DFT results

TiMo (Cmmm), (010) surface, 9.3 Å film
functional: GGA-PBE
⟨d$_{NN}$⟩: 2.678 angstrom
film thickness measured between the outermost atomic centers: 6.975 angstrom
min. internuclear distance: 2.676 angstrom

Co2GeSi (P21), (100) surface, 13.5 Å film
functional: GGA-PBE
remark: doubtful: it includes the strain energy of another functional's geometry
surface energy: 1.4 J/m2

FeCo$_{2}$NiB$_{2}$ (Cm, #8)
functional: GGA-PBE
remark: doubtful: it includes the strain energy of another functional's geometry
energy relative to the composition-weighted average of Fe$_{3}$NiB$_{2}$ and Co$_{3}$NiB$_{2}$ in their Fmm2 forms: 5.699 meV atom⁻¹

CoPtSi$_{4}$ (R$\bar{3}$m, #166), (11$\bar{2}$0)-oriented surface, 3.9 Å thick film
functional: r2SCAN+rVV10
E$_{vac}$ − E$_{F}$: 4.8 eV

InGaAlP3 (Cm)
functional: GGA-PBE
energy relative to the composition-weighted average of Ga$_{2}$AlP$_{3}$ and In$_{2}$AlP$_{3}$ in their Imm2 forms: 6.354 meV atom⁻¹

HfZr$_{2}$N$_{3}$ (C2/m, #12), (010)-oriented surface, 14.4 Å thick film
functional: GGA-PBEsol
surface energy: 3.0 J/m2

Fe$_{2}$Co$_{3}$Ni$_{3}$ (Pmmm, #47)
functional: PET-OMat-S (machine-learned potential)
bulk elastic modulus: 181 GPa

GaAlAs$_{2}$ (Cm, #8), (010)-oriented surface, 10.0 Å thick film
functional: GGA-PBE
calculated energy gap: 1.4 eV

Zn$_{2}$SiO$_{4}$ (zinc silicate) (I$\bar{4}$2d, #122), B$_{Si}$, on 1 of 4 sublattice sites
functional: GGA-PBE
cell length a: 7.067 angstrom
unit cell dimension c: 6.427 angstrom
average distance from the impurity site to the 4 nearest atoms: 1.493 angstrom
per-atom volume change ΔV/V$_{0}$: -2.969 %

HfZr4N5 (I4/m), (001) surface, 4.5 Å film
functional: GGA-PBEsol
E$_{vac}$ − E$_{F}$: 2.8 eV

ferroelectric orthorhombic zirconia, neutral V$_{O}$ (4-fold site), zirconium-rich, 24 atoms/cell
functional: DFT-LDA
remark: doubtful: it includes the strain energy of another functional's geometry
E$_{f}$: 0.8 eV

RbK3Se2Br12 (P-4m2)
functional: GGA-PBE
electron effective mass: 0.40 m0

wurtzite CdTe (P63mc), (10-10) surface, 16.2 Å film
functional: HSE06@PBE
calculated energy gap: 1.7 eV
lab value: CdTe (P63mc): band gap 1.47 eV (film, UV-Vis absorption)

Al$_{2}$O$_{3}$ (alumina) (R3m, #160), Pb$_{Al}$ (6-fold site), on 1 of 14 sublattice sites
functional: r2SCAN+rVV10
remark: doubtful: it includes the strain energy of another functional's geometry
substitution energy: 6.7 eV

RhCuAl2 (P4/mmm), Zn substituting for Al, 1 in 16
functional: GGA-PBEsol
cell length a: 2.966 angstrom
unit cell dimension c: 5.926 angstrom
average distance from the impurity site to the 8 nearest atoms: 2.592 angstrom
per-atom volume change ΔV/V$_{0}$: -0.128 %

beta-LiAsSe$_{2}$, (010)-oriented surface, 10.8 Å thick film
functional: revPBE+D3(BJ)
remark: doubtful: it includes the strain energy of another functional's geometry
surface energy: 0.5 J/m2

Zr4Ni2N (Fd-3m)
functional: r²SCAN
cell length a: 12.19 angstrom
lab value: a = 12.17 Å (eta (filled Ti2Ni type))

Mg9Te8S (Cm), close pair
functional: GGA-PBEsol
pair interaction energy (negative = attractive): -0.005 eV

Si4Ge3C (P-43m)
functional: GGA-PBEsol
cell volume per atom: 18 A^3/atom

BaSrCd$_{4}$P$_{4}$ (C2/m, #12), neutral V$_{Cd}$ (site 1 of 2), 30-atom simulation cell
functional: GGA-PBEsol
calculated width of the largest electronic gap close to E$_{F}$: 0.811 eV
calculated HOMO-LUMO gap: 0.000 eV

GeSi2 (C2/c), (001) surface, 16.2 Å film, hydrogen-capped
functional: HSE06@PBE
VBM depth below vacuum: 4.7 eV

Cs$_{2}$BrI (P4/mmm, #123)
functional: r²SCAN
cell volume per atom: 45 A^3/atom

InBi (F-43m), (110) surface, 4.8 Å film
functional: GGA-PBE
⟨d$_{NN}$⟩: 2.929 angstrom
film thickness measured between the outermost atomic centers: 3.111 angstrom
min. internuclear distance: 2.929 angstrom

NaYO$_{2}$ (sodium yttrium oxide) (R$\bar{3}$m, #166), (11$\bar{2}$0)-oriented surface, 6.8 Å thick film
functional: DFT-LDA
VBM depth below vacuum: 4.6 eV